Computed values

formula  symmetry  functional  formation energy [eV per atom]  lab value
AuCu3-type LuPd3  -  RPBE  -0.86  -
NaCaB5O6(OH)6·5H2O  P-1  BEEF-vdW  -1.59  -
B2 ZrIr  -  r2SCAN+rVV10, corrected for spin-orbit coupling  -0.81  -
hexagonal niobium diboride  -  rev-vdW-DF2  -0.74  formation enthalpy = -246.9 kJ/mol (hexagonal)
barite-type plumbous sulfate  -  r2SCAN+D4  -1.64  formation enthalpy = -921.1 kJ/mol
monazite neodymium(III) phosphate  -  HSEsol  -3.23  formation enthalpy = -1965 kJ/mol (monazite, powder, 298.15 K, high temperature drop solution calorimetry)
eta′-Cu6Sn5  -  revPBE  0.00  formation enthalpy = -77.4 kJ/mol (η', 298 K)
ZnCr2Se4  Fd-3m  PBE0  -0.90  -
sphene (calcium titanosilicate)  C2/c, monoclinic  BLYP  -3.16  CaTiSiO5 (P21/c): formation enthalpy = -2603.3 kJ/mol (298 K)
chalcopyrite manganese germanium diarsenide  -  DFT-HSE06  -0.23  -
orthorhombic dysprosium ferrite  Pnma, orthorhombic  r2SCANh  -2.93  formation enthalpy = -2.858 eV/atom (compiled experimental thermochemistry)
cubic diberyllium carbide  Fm-3m, cubic  r2SCAN+D4  -0.30  formation enthalpy = -28 kcal/mol (298 K)
monoclinic K4Ge(P2S6)2  C2/c, monoclinic  r2SCANh  -0.81  -
SiS2-type beryllium dibromide  -  HSE06+D3  -1.09  formation enthalpy = -88.4 kcal/mol, or -1.28 eV/atom (298 K)
cubic Laves phase NdIr2  -  DFT-HSE06  -0.78  formation enthalpy = -0.701 eV per atom (give or take 0.016, by direct synthesis calorimetry)
EuF2  Fm-3m  r2SCANh  -4.15  formation enthalpy = -1188 kJ/mol, or -4.104 eV/atom